Calculated properties

Formula; Symmetry; Case; Functional; Remark; Result; lab value
GaAl2P3; Imm2; on the lattice of GaAl2As3; DFT-PBEsol; -; "lowest zone-center optical phonon frequency (negative if imaginary) 116.8 cm⁻¹; average ε∞ 9.642"; -
Al4As2PSb; #25; +2.4% uniaxial strain along [100]; rSCAN; -; volume per atom 24.0 A^3/atom; -
C3GeSi4; #156; at 4.5 GPa; rev-vdW-DF2; -; electronic density of states near the Fermi level (within about 0.2 eV) 0.220 states/eV per atom; -
CsCl-type barium sulfide; -; -; DFT-PBEsol; -; E_form -1.97 eV/atom; BaS (Fm-3m): formation enthalpy = -110 kcal/mol (298 K)
V2WTiO8 (vanadium tungsten titanium oxide); #6; -; hybrid DFT (HSE06); -; maximum local spin moment 1.693 μB; -
InGa2AlO6 (indium gallium aluminum oxide); #146; -; DFT-PBEsol; -; "lowest zone-center optical phonon frequency (negative if imaginary) 149.7 cm⁻¹; average ε∞ 4.257; orientationally averaged refractive index in the long-wavelength limit 2.063; birefringence Δn (ne − no) -0.026"; -
Br3Cl3Na2Te; #160; -; r²SCAN+rVV10; -; average electron effective mass 0.46 m_0; -
Ca2NF; P-3m1; -; PET-MAD-S 1.6 (machine-learned potential); -; lowest zone-center optical phonon frequency (negative if imaginary) 44.26 cm⁻¹; -
TaNbCN; Pm; -; r²SCAN+rVV10; doubtful: it includes the strain energy of another functional's geometry; E_form -0.52 eV/atom; -
AsGa4N2P; #121; -; PBEsol+D3; -; volume per atom 16.1 A^3/atom; -
KPtFeF5 (potassium platinum iron fluoride); #74; -; PBE+U; -; maximum local spin moment 3.780 μB; -
Cd5SSe5Zn; #8; -; Stillinger-Weber (force field); -; volume per atom 26.3 A^3/atom; -
Ge6PbSi5; #156; -; DFT-PBE; -; electronic density of states near the Fermi level (within about 0.4 eV) 0.140 states/eV per atom; -
magnesium metasilicate; #8; -; MACE-MPA-0 (machine-learned potential); without LO-TO splitting; highest optical phonon frequency at Γ 985 cm⁻¹; MgSiO3 (R-3): highest zone-centre phonon = 802 cm⁻¹ (powder, 293 K, Raman spectroscopy)
TaWN2; P3m1; +1.5% biaxial strain in the (0001) plane; DFT-PBE; -; "electronic density of states near the Fermi level (within about 0.2 eV) 0.720 states/eV per atom; average Fermi velocity 2.886 10⁵ m/s; energy relative to the unstrained structure 4.486 meV/atom; avg. in-plane stress (+ = tension) 3.828 GPa"; -
AlAsInP; #6; +3% uniaxial strain along [010]; HSE06@PBE; -; computed minimum vertical band gap 1.623 eV; -
nickel disilicide; #225; at 8 GPa; PET-MAD-S 1.6 (machine-learned potential); -; volume per atom 12.4 A^3/atom; NiSi2 (Fm-3m) at ambient pressure: volume = 13.17 Å³/atom (diffraction)
C5Ge2Si5; #156; -; DFT (LDA); -; electronic density of states near the Fermi level (within about 0.4 eV) 0.210 states/eV per atom; -
TaNbO5 (tantalum niobium oxide); #31; -; MACE-MPA-0+D3(BJ) (machine-learned potential); -; E_form -2.85 eV/atom; -
Bi2SeTe2; -; free-standing 2D crystal; hybrid DFT (HSE06); -; computed minimum vertical band gap 1.757 eV; -
Zr4Al3C6; P63/mmc; at 2.5 GPa; vdW-DF-C09; -; electronic density of states near the Fermi level (within about 0.4 eV) 0.096 states/eV per atom; -
CrO6Te; #103; at 2.5 GPa; DFT-PBEsol; -; "lattice parameter along the a axis 4.976 Å; lattice parameter c 7.701 Å; crystallographic density Dx 4.799 g/cm^3; ⟨dNN⟩ 1.767 Å; avg. NN distance at the Te site (5 neighbors) 1.914 Å"; -
Na2MnCoAs2; P-4m2; +1.6% biaxial strain in the (110) plane; DFT-PBEsol; doubtful; net magnetization 0.26 μB per atom; -
simple cubic silicon; -; +2% biaxial strain in the (111) plane, other dimensions held; GFN1-xTB (tight binding); -; "electronic density of states near the Fermi level (within about 0.2 eV) 0.655 states/eV per atom; average Fermi velocity 7.899 10⁵ m/s; energy relative to the unstrained structure 12.20 meV/atom; avg. in-plane stress (+ = tension) 5.231 GPa"; -